{"formula": "B5N2PAs2", "sg": "R3m", "xc": "r2SCAN", "average volume per atom [Å^3/atom]": 10}
{"formula": "purple plague (AuAl2)", "sg": "Fm-3m", "case": "+2.4% biaxial strain in the (001) plane", "measured": "unstrained AuAl2 (Fm-3m): volume 18.00 Å³/atom (diffraction)", "xc": "EAM (force field)", "average volume per atom [Å^3/atom]": 20}
{"formula": "As1 B4 P1 Sb2", "sg": "Amm2", "case": "+1.5% biaxial strain parallel to (010)", "xc": "PET-MAD-S 1.6+D3(BJ) (machine-learned potential)", "average volume per atom [Å^3/atom]": 15}
{"formula": "Bi1 Hf2 Na1 O6", "sg": "Imm2", "xc": "SCAN+rVV10", "average volume per atom [Å^3/atom]": 13}